At the r2SCAN level, orthorhombic intermetallic Mn2Co3PtNi2 (space group Pmm2, no. 25) shows a net magnetization of 1.83 μB/atom.
According to r2SCAN, trigonal intermetallic Ru3Ir2Co5 (space group P3m1, no. 156) has a net magnetization of 1.00 μB/atom.
At the PBEsol+SOC level, cubic PuB12 (plutonium dodecaboride) (space group Fm-3m, no. 225) (+3% axial strain along [001] at fixed cross-section) shows a net magnetization of 0.29 μB/atom.
According to PBEsol, ScFeCo (space group Imma) has a net magnetization of 0.72 μB/atom.
At the PBEsol level, PbCuPt2O6 (space group Cmmm) (on the lattice of PbPdPt2O6) shows a net magnetization of 0.05 μB/atom.
At the HISS level, hexagonal RbPuCO5 (space group P63/mmc, no. 194) shows a net magnetization of 0.38 μB/atom.
When Co2MnGa (Fm-3m) is measured, the saturation moment per atom is 1.012 μB (L21 full Heusler (Cu2MnAl type), magnetometry). At the PBEsol level, Heusler Co2MnGa shows a net magnetization of 1.02 μB/atom.
According to PBEsol+SOC, cubic intermetallic CaMgCo4 (space group F-43m, no. 216) has a net magnetization of 0.92 μB/atom.
At the BLYP level, In2VF6 (space group C2/m) (spins alternating (010) planes) shows a net magnetization of 0.00 μB/atom.
According to HSE06, FeAlSe3 (space group Cmc21) has a net magnetization of 0.20 μB/atom.
At the PBEsol level, monoclinic intermetallic CrFe4Ni3 (space group C2, no. 5) (remark: doubtful) shows a net magnetization of 0.95 μB/atom.
According to LDA, tetragonal intermetallic USn3 (space group P4/mmm, no. 123) has a net magnetization of 0.00 μB/atom.
According to MS1, tetragonal intermetallic IrCoAl2 (space group P4/mmm, no. 123) has a net magnetization of 0.10 μB/atom.
As measured, unstrained Fe3Ge (cubic L1_2 (ε1), Pm-3m) has a saturation moment per atom of 1.65 μB (0 K). At the TM level, Fe3Ge (space group Pm-3m) (+3% biaxial strain in the (001) plane, other dimensions held) shows a net magnetization of 1.73 μB/atom.
At the r2SCAN level, tetragonal uranium iridium silicide UIr2Si2 (space group I4/mmm, no. 139) shows a net magnetization of 0.00 μB/atom.
According to LDA, orthorhombic LiVPO5 (space group Aem2, no. 39) has a net magnetization of 0.12 μB/atom.
According to PBEsol, cubic intermetallic MoFe4Au (space group F-43m, no. 216) (+2% biaxial strain parallel to (001)) (remark: doubtful) has a net magnetization of 1.07 μB/atom.
According to r2SCAN, orthorhombic CdMn2SSe2 (space group Imm2, no. 44) (lattice fixed to that of CdZn2SSe2) has a net magnetization of 1.67 μB/atom.
According to TASK, monoclinic manganese platinum selenide MnPt2Se6 (space group C2/m, no. 12) (spin-polarized, FM) has a net magnetization of 0.33 μB/atom.
At the GAM level, rhombohedral calcium copper chloride CaCuCl6 (space group R-3, no. 148) shows a net magnetization of 0.17 μB/atom.
At the r2SCAN level, orthorhombic intermetallic Fe3Pt4In (space group Pmmm, no. 47) shows a net magnetization of 1.33 μB/atom.
According to r2SCAN, rhombohedral intermetallic Ta4Co7Ag (space group R-3m, no. 166) (-3% strain applied along the [1-100] axis) has a net magnetization of 0.92 μB/atom.
According to r2SCAN, Ca2MnO3 (space group Immm) (+1.2% uniaxial strain along [010]) has a net magnetization of 0.00 μB/atom.
At the r2SCAN level, orthorhombic intermetallic Mn15Co (space group Cmmm, no. 65) (remark: doubtful) shows a net magnetization of 1.37 μB/atom.